Simulation summary

Crystal & Symmetry & Case & Functional & Remark & Result & lab value \\
\hline
Ru$_2$B$_3$ & P6$_3$/mmc & evaluated at temperature T = 300 K & r²SCAN & metallic, and in good metals electrons carry most of the heat; the lattice part leaves out scattering by electrons, so may be too high & electronic thermal conductivity by Wiedemann Franz at 300 K 140 W/(m K); lattice thermal conductivity 85 W/(m K); isotopically pure lattice thermal conductivity 120 W/(m K); lattice thermal conductivity in 100 nm grains 38 W/(m K); lattice thermal diffusivity 29 mm²/s; isochoric heat capacity 2.98 MJ/(m³ K); heat capacity weighted anharmonic linewidth percent of frequency 0.21 & - \\
ZrTe$_3$ & P2$_1$/m & evaluated at temperature T = 300 K & r2SCAN+rVV10 & metallic, and in good metals electrons carry most of the heat; the lattice part leaves out scattering by electrons, so may be too high & electronic thermal conductivity by Wiedemann Franz at 300 K (PBEsol + spin-orbit coupling) 18 W/(m K); lattice thermal conductivity (a) 4.5 W/(m K); lattice thermal conductivity (b) 6.6 W/(m K); lattice thermal conductivity (c) 0.91 W/(m K) & - \\
Mn3B4 & Immm & at 300 K & r²SCAN & metallic, and in good metals electrons carry most of the heat; the lattice part leaves out scattering by electrons, so may be too high & electronic thermal conductivity by Wiedemann Franz at 300 K (PBEsol) 22 W/(m K); lattice thermal conductivity (a) 72 W/(m K); lattice thermal conductivity (b) 57 W/(m K); lattice thermal conductivity (c) 50 W/(m K) & thermal conductivity 8.6 W/(m K), thermal conductivity 8.58 W/(m K) \\
L12 Cu3Al & Pm-3m & at 300 K & r²SCAN & metallic, and in good metals electrons carry most of the heat; the lattice part leaves out scattering by electrons, so may be too high & electronic thermal conductivity by Wiedemann Franz at 300 K 180 W/(m K); lattice thermal conductivity 8.5 W/(m K); isotopically pure lattice thermal conductivity 8.6 W/(m K); lattice thermal conductivity in 100 nm grains 6.7 W/(m K); lattice thermal diffusivity 2.7 mm²/s; isochoric heat capacity 3.18 MJ/(m³ K); heat capacity weighted anharmonic linewidth percent of frequency 2.3 & - \\
Ti$_5$Ge$_4$ & Pnma & evaluated at temperature T = 300 K & r²SCAN & metallic, and in good metals electrons carry most of the heat; the lattice part leaves out scattering by electrons, so may be too high & electronic thermal conductivity by Wiedemann Franz at 300 K (PBEsol) 6.9 W/(m K); lattice thermal conductivity (a) 5.5 W/(m K); lattice thermal conductivity (b) 4.8 W/(m K); lattice thermal conductivity (c) 5.5 W/(m K) & - \\
Ti3GaC2 & P63/mmc & at 300 K & r²SCAN & metallic, and in good metals electrons carry most of the heat; the lattice part leaves out scattering by electrons, so may be too high & electronic thermal conductivity by Wiedemann Franz at 300 K 38 W/(m K); lattice thermal conductivity (a) 20 W/(m K); lattice thermal conductivity (b) 20 W/(m K); lattice thermal conductivity (c) 11 W/(m K) & - \\
BaNb7O9 & P4/mmm & at 300 K & r²SCAN & metallic, and in good metals electrons carry most of the heat; the lattice part leaves out scattering by electrons, so may be too high & electronic thermal conductivity by Wiedemann Franz at 300 K 20 W/(m K); lattice thermal conductivity 13 W/(m K); isotopically pure lattice thermal conductivity 13 W/(m K); lattice thermal conductivity in 100 nm grains 9.4 W/(m K); lattice thermal diffusivity 5.2 mm²/s; isochoric heat capacity 2.58 MJ/(m³ K); heat capacity weighted anharmonic linewidth percent of frequency 0.60 & - \\
V$_6$C$_5$ & P3$_1$12 & evaluated at temperature T = 300 K & r²SCAN & metallic, and in good metals electrons carry most of the heat; the lattice part leaves out scattering by electrons, so may be too high & electronic thermal conductivity by Wiedemann Franz at 300 K (PBEsol) 13 W/(m K); lattice thermal conductivity within one 100 nm grain (a) 20 W/(m K); lattice thermal conductivity within one 100 nm grain (b) 20 W/(m K); lattice thermal conductivity within one 100 nm grain (c) 18 W/(m K) & - \\
D019 Fe3Ge & P63/mmc & at 300 K & r²SCAN & metallic, and in good metals electrons carry most of the heat; the lattice part leaves out scattering by electrons, so may be too high & electronic thermal conductivity by Wiedemann Franz at 300 K (PBEsol) 39 W/(m K); lattice thermal conductivity 4.6 W/(m K); isotopically pure lattice thermal conductivity 4.6 W/(m K); lattice thermal conductivity in 100 nm grains 4.0 W/(m K); lattice thermal diffusivity 1.4 mm²/s; isochoric heat capacity 3.15 MJ/(m³ K); heat capacity weighted anharmonic linewidth percent of frequency 1.9 & - \\
anticotunnite Mg$_2$Si & - & evaluated at temperature T = 300 K & r²SCAN & metallic, and in good metals electrons carry most of the heat; the lattice part leaves out scattering by electrons, so may be too high & electronic thermal conductivity by Wiedemann Franz at 300 K 12 W/(m K); lattice thermal conductivity (a) 2.2 W/(m K); lattice thermal conductivity (b) 2.0 W/(m K); lattice thermal conductivity (c) 2.4 W/(m K) & Mg2Si (Fm-3m): thermal conductivity 8.75 W/(m K) (300 K, total thermal conductivity) \\
D022 NbNi$_3$ & - & evaluated at temperature T = 300 K & r²SCAN & metallic, and in good metals electrons carry most of the heat; the lattice part leaves out scattering by electrons, so may be too high & electronic thermal conductivity by Wiedemann Franz at 300 K 66 W/(m K); lattice thermal conductivity (a) 22 W/(m K); lattice thermal conductivity (b) 22 W/(m K); lattice thermal conductivity (c) 21 W/(m K) & - \\
AlB2-type TiB2 & P6/mmm & at 300 K & r²SCAN & metallic, and in good metals electrons carry most of the heat; the lattice part leaves out scattering by electrons, so may be too high & electronic thermal conductivity by Wiedemann Franz at 300 K 110 W/(m K); lattice thermal conductivity 140 W/(m K); isotopically pure lattice thermal conductivity 160 W/(m K); lattice thermal conductivity in 100 nm grains 39 W/(m K); lattice thermal diffusivity 49 mm²/s; isochoric heat capacity 2.83 MJ/(m³ K); heat capacity weighted anharmonic linewidth percent of frequency 0.33 & thermal conductivity 64.4 W/(m K) (AlB2 type) \\